Calculated properties

CuTi [P-6m2] by EAM (force field) (remark: doubtful: it relaxed to a cell whose proportions differ from the given one's by over 8%; without LO-TO splitting) => maximum zone-center phonon frequency (no LO-TO splitting) 282 cm-1
AlYLa2O6 [P3m1] by GGA-PBE => cell volume per atom 14.1 Å³ per atom
GaKSSe [P-6m2] by rVV10 => formation energy -0.33 eV atom⁻¹
alpha-BeCl2, biaxially strained by +3.6% in the (001) plane by r²SCAN+D3(BJ) => hole eff. mass (directional harmonic avg.) 3.302 m₀, strain energy Es 3.045 meV atom⁻¹, direction-averaged in-plane stress σip (positive for tension) 0.533 GPa
ordered Li3P0.5As0.5 [P4/mmm] by GGA-PBEsol => average DOS within approximately ±0.2 eV of the Fermi level 0.445 states/eV per atom
NiMnP [P-62m] by MACE-MPA-0 (machine-learned potential) => cell volume per atom 11.3 Å³ per atom
ZnCd5S3Se3 [P3m1] by MACE-MPA-0 (machine-learned potential) => formation energy -0.65 eV atom⁻¹
NiAs-type MoN [P6_3/mmc], biaxially strained by +1% in the (0001) plane by GGA-PBEsol => cell volume per atom 9.9 Å³ per atom [measured: unstrained MoN (P63mc): volume 10.01 Å³/atom (diffraction)]
Rh2W2C [R-3m] by PET-OMAD-S (machine-learned potential) => softest optical mode frequency at q = 0 (negative if unstable) 82.88 cm-1
KAu3S2 [C2/m], -1.5% biaxial strain in the (001) plane by GGA-PBE => cell volume per atom 27.6 Å³ per atom
ordered Hf0.5Ti0.5O2 [P4/nbm], biaxially strained by -0.8% in the (001) plane by GGA-PBEsol => strain along the (001) plane normal 0.456 %
SnPb4S3Se2 [I4mm], -0.5% uniaxial strain parallel to [100] by PET-OMat-S (machine-learned potential) => cell volume per atom 27.9 Å³ per atom
Hg2SSe [Cc] by PET-OMat-S+D3(BJ) (machine-learned potential) => K0 50 GPa
PbTiO3 [Pm-3m] by PBE+U => cell volume per atom 12.8 Å³ per atom [measured: PbTiO3 (P4mm): volume 12.66 Å³/atom (90 K, diffraction)]
ReMoS4, ultrathin sheet, both in-plane lattice constants changed by +1.5% by GGA-PBE => average nearest-neighbour interatomic distance 2.398 Å, vertical distance between the top and bottom atoms 3.186 Å, d_min(Re–first shell) 2.383 Å, longest Re–neighbour distance in the first coordination sphere 2.415 Å
Mn4CaEuP4 [P2/m], biaxially strained by -1.6% in the (001) plane by MACE-MPA-0 (machine-learned potential) => cell volume per atom 16.7 Å³ per atom